* strontium yttrium zirconium nitride (SrY₂ZrN₄) (space group Cmmm, #65): r2SCAN compression modulus 167 GPa
* Sr3Ti2O7 (space group Pmm2), (100) surface: r2SCAN+U surface energy per unit area 0.4 J m-2
* Bi4Si3O12 (space group I-43d), F on O's site: the study of a defect in HSE06 (on r2SCAN's structures) dopant donor level below the CBM (HSE06) 1.36 eV, defect acceptor charge transition level (CTL) relative to EV from the HSE06 hybrid functional 3.98 eV, depth of the deepest CTL from the closest band edge (HSE06 hybrid functional) 1.36 eV
* VRu5Ir2 (space group Amm2): r2SCAN density ρ 14.38 g/cm3, decomposition energy (negative if stable) 10 meV/atom, crystal binding energy relative to isolated atoms 6.51 eV per atom, total density of states (TDOS) at EF 0.57 per eV per atom
* Sc6Ta3C6S2Br (space group P-3m1): r2SCAN Wulff shape elongation 1
* Tl3VO4 (space group Imm2): HSE06 calculated electronic band gap 3.4 eV
* FeNbO4 (space group Cc): HSE06 calculated electronic band gap 3.4 eV; vs observed: FeNbO4 (phase not stated): band gap = 2.05 eV (indirect, photoelectrolysis quantum efficiency)
* magnesium gallium boride (Mg₂GaB) (space group P-3m1, #164): r2SCAN enthalpy of formation -0.1 eV per atom
* rhombohedral erbium oxyfluoride, Na at an interstitial site: the study of a defect (r2SCAN, against HSE06's band edges) ΔEf of the defect at midgap under optimal growth conditions for its formation 0.37 eV, mid-gap formation enthalpy ΔHf of the Na interstitial (Δμ_Na = 0 relative to the element) 0.37 eV
* BeAl₂O₄ (beryllium aluminum oxide) (space group Pmma, #51): r2SCAN enthalpy of formation -3.1 eV per atom; vs observed: BeAl2O4 (Pnma): formation enthalpy = -2301 kJ/mol (298 K, Kubaschewski's thermochemical tables)
* intermetallic Zr₃Cu₃Zn₁₄ (space group Im-3, #204): r2SCAN shear modulus 69 GPa, elastic modulus 170 GPa
* MnFe3SiSe2Cl2 (space group P3m1): r2SCAN enthalpy of formation -0.7 eV per atom
* MnGeO₄ (space group P4₂/m, #84): r2SCAN magnetic moment 0.0 μB per atom
* TaGa2 (space group Cmcm), (131) surface: r2SCAN surface energy per unit area 1.6 J m-2
* Pd₃NiSr₄B₄N₄ (space group Pccm, #49): r2SCAN average volume per atom 14 Å^3/atom
* cesium thorium arsenide (Cs₂Th₂As₃) (space group R-3m, #166): rev-vdW-DF2 density ρ 5.83 g/cm3, decomposition energy (negative if stable) 21 meV/atom, total density of states (TDOS) at EF 0.34 per eV per atom
* half-Heusler SnAuY: HSE06 calculated smallest direct gap 1.46 eV, calculated band gap with SOC 0.00 eV
* Zr3C2O2 (space group R-3m), (01-18) surface, slab: large: r2SCAN F adsorption energy (r2SCAN) -1.13 eV
* RuIrGa2 (space group P4/mmm): r2SCAN average volume per atom 14 Å^3/atom
* MgF₂ (magnesium fluoride) (space group I4₁/amd, #141): r2SCAN+rVV10 surface energy weighted by Wulff facet area fractions 0.75 J m-2, percentage of total facet area from the dominant form in the equilibrium morphology 75 %, flatness of the equilibrium crystal shape 1, Wulff shape elongation 1.05, particle sphericity from the Wulff construction 0.90, energy of formation of a 5 nm nanocrystal -3.749 eV per atom
* calcium praseodymium germanide (CaPrGe₃) (space group Cmcm, #63): r2SCAN shear modulus 19 GPa, elastic modulus 52 GPa
* Ta10Te5Se13 (space group Cm): r2SCAN+rVV10 density ρ 9.24 g/cm3, decomposition energy (negative if stable) 23 meV/atom, crystal binding energy relative to isolated atoms 5.44 eV per atom, total density of states (TDOS) at EF 0.35 per eV per atom
* Cs3AsO (space group Cm), (010) surface: r2SCAN surface energy per unit area 0.3 J m-2
* vanadium oxide (V₄O₉) (space group C2/m, #12): r2SCAN average volume per atom 11 Å^3/atom; vs observed: V4O9 (Pnma): volume = 11.76 Å³/atom (diffraction)
* NiBaAs₂O₇ (space group P-1, #2): r2SCAN+U enthalpy of formation -1.9 eV per atom
* HfNiB (space group Pnma), (101) surface, no spin: r2SCAN surface energy per unit area 2.4 J m-2
* Ba₃CdFe₄S₈O₃₂ (space group P1, #1): r2SCAN+U shear modulus 22 GPa, elastic modulus 55 GPa
* rhombohedral Sn₂K₂O₃, (10-17) surface plane: r2SCAN surface energy per unit area 0.4 J m-2
* thallium niobium oxide (Tl₃NbO₄) (space group Pmn2₁, #31): HSE06 average volume per atom 23 Å^3/atom
* zirconium titanium silicide (ZrTi₃Si₄) (space group Pmmn, #59): r2SCAN compression modulus 152 GPa
* intermetallic W₂NiRu (space group Pmmn, #59): revTPSS enthalpy of formation 0.0 eV per atom
* intermetallic IrBi₂ (space group P31m, #157): r2SCAN magnetic moment 0.0 μB per atom